DFT results

Crystal  Symmetry  System  experimental value  Functional  Remark  Result
B4PN3  Pm-3m  -  -  DFT-PBE  doubtful  near-Fermi-level density of states (DOS, window half-width ≈ 0.4 eV) 0.270 states/eV per atom
SrAgNiAs2  I-4m2  neutral vacancy on the Ag sublattice (V_{Ag}), +2% biaxial strain in the (001) plane, 25-atom supercell  -  DFT-PBEsol  -  near-Fermi-level density of states (DOS, window half-width ≈ 0.4 eV) 0.472 states/eV per atom
hP12-WB2  -  substitutional Cl on the B site (Cl_{B}) (site 3 of 3), 12.5% Cl-doped  -  PW91  -  near-Fermi-level density of states (DOS, window half-width ≈ 0.4 eV) 0.368 states/eV per atom
LaNi2P2  I4/mmm  -  -  DFT-PBEsol  -  near-Fermi-level density of states (DOS, window half-width ≈ 0.4 eV) 0.467 states/eV per atom
Ti6Ir7Al16  Fm-3m  substitutional Nb on the Ti site (Nb_{Ti}), sublattice concentration 1/6  -  optB86b-vdW  -  near-Fermi-level density of states (DOS, window half-width ≈ 0.4 eV) 0.395 states/eV per atom
FePtNi6  Fm-3m  substitutional Cu on the Fe site (Cu_{Fe}), sublattice concentration 1/4  -  LDA (VWN)  -  near-Fermi-level density of states (DOS, window half-width ≈ 0.4 eV) 1.219 states/eV per atom; near-EF spin polarization -49.52 %; total magnetization of the cell 24.62 μB; largest local magnetic moment (spin contribution) 2.920 μB
CsAgF3  I4/mcm  Ba substituting for Cs, 1 in 6  -  DFT (r2SCAN)  -  near-Fermi-level density of states (DOS, window half-width ≈ 0.4 eV) 0.289 states/eV per atom
PbSi4Ge5  I-4m2  substitutional C on the Ge site (C_{Ge}) (site 1 of 3), sublattice concentration 1/25  -  DFT-PBE  -  near-Fermi-level density of states (DOS, window half-width ≈ 0.4 eV) 0.140 states/eV per atom
Ta2NbC3  C2/m  substitutional Ti on the Nb site (Ti_{Nb}), sublattice concentration 1/5  -  PW91  -  near-Fermi-level density of states (DOS, window half-width ≈ 0.4 eV) 0.331 states/eV per atom
pyrite-type PtBi2  Pa-3  neutral Bi interstitial, 24-atom cell  -  DFT-PBEsol  -  near-Fermi-level density of states (DOS, window half-width ≈ 0.4 eV) 0.423 states/eV per atom
MnB2  P6/mmm  -  ordered moment 2.6 μB (powder, for Mn, neutron diffraction)  WC  -  near-Fermi-level density of states (DOS, window half-width ≈ 0.4 eV) 0.258 states/eV per atom; largest local magnetic moment (spin contribution) 2.124 μB
fcc Co  -  substitutional Ni atom (Ni_{Co}), 12.5% Ni-doped  -  DFT (r2SCAN)  -  near-Fermi-level density of states (DOS, window half-width ≈ 0.4 eV) 0.863 states/eV per atom; near-EF spin polarization -70.36 %; total magnetization of the cell 13.63 μB; largest local magnetic moment (spin contribution) 1.974 μB
TaMo3S8  Pmm2  neutral O in an interstitial position (O_{i}), cell size N_atoms = 24  -  DFT (LDA)  -  near-Fermi-level density of states (DOS, window half-width ≈ 0.4 eV) 0.220 states/eV per atom
maldonite (Au2Bi)  -  substitutional Cd on the Au site (Cd_{Au}), 6.25% Cd-doped  -  AM05  -  near-Fermi-level density of states (DOS, window half-width ≈ 0.4 eV) 0.259 states/eV per atom
YNiPt4  Cmmm  -  -  DFT (r2SCAN)  -  near-Fermi-level density of states (DOS, window half-width ≈ 0.4 eV) 0.752 states/eV per atom
Ru3Rh2NiAl6  C2/m  neutral vacancy on the Al sublattice (V_{Al}) (next to 2 Ni, 2 Rh and 4 Ru), cell size N_atoms = 24  -  AM05  -  near-Fermi-level density of states (DOS, window half-width ≈ 0.4 eV) 0.457 states/eV per atom
C15 MgCu2  -  neutral Cu-on-Mg antisite (Cu_{Mg}), cell size N_atoms = 24  -  DFT-PBE  -  near-Fermi-level density of states (DOS, window half-width ≈ 0.4 eV) 0.367 states/eV per atom
YIrAl  Imma  Zn substituting for Al, 12.5% Zn  -  DFT-PBEsol  -  near-Fermi-level density of states (DOS, window half-width ≈ 0.4 eV) 0.625 states/eV per atom
S  Pm-3m  -  -  AM05  -  near-Fermi-level density of states (DOS, window half-width ≈ 0.4 eV) 0.448 states/eV per atom
TiFeB2  Pmn21  neutral Fe-on-Ti antisite, 32-atom cell  -  DFT (r2SCAN)  not the ground state  near-Fermi-level density of states (DOS, window half-width ≈ 0.4 eV) 0.373 states/eV per atom; near-EF spin polarization 3.59 %; total magnetization of the cell 18.26 μB; largest local magnetic moment (spin contribution) 2.501 μB
Ti2CSn MAX phase  P63/mmc  under +1.6% of biaxial strain in the (0001) plane (on the ordered crystal's own axes)  -  DFT-PBE  -  near-Fermi-level density of states (DOS, window half-width ≈ 0.4 eV) 0.479 states/eV per atom
ZrTiSi4  Amm2  Al substituting for Si (site 4 of 4), 1 in 20  -  DFT-PBEsol  doubtful: the average over energy may be far from the value at the Fermi level itself, and can even change the other way  near-Fermi-level density of states (DOS, window half-width ≈ 0.4 eV) 0.264 states/eV per atom
ZrTiN2  C2/m  Hf substituting for Zr (site 2 of 2), 16.7% Hf  -  DFT (LDA)  -  near-Fermi-level density of states (DOS, window half-width ≈ 0.4 eV) 0.394 states/eV per atom
WSiC2  P63mc  B substituting for C (4-fold site), 1 in 16  -  DFT (r2SCAN)  -  near-Fermi-level density of states (DOS, window half-width ≈ 0.4 eV) 0.347 states/eV per atom